Calculated properties

In the lab, unstrained Ba2MnTeO6 (Fm-3m) shows an ordered moment of 4.34 μB (for Mn, 2.1 K, neutron powder diffraction).
Q: What does r2SCAN+rVV10 give for Ba2MnTeO6 (Fm-3m) (+0.75% biaxial strain in the (001) plane) (remark: not the ground state)?
A: The highest spin moment of any atom is 4.361 μ_B.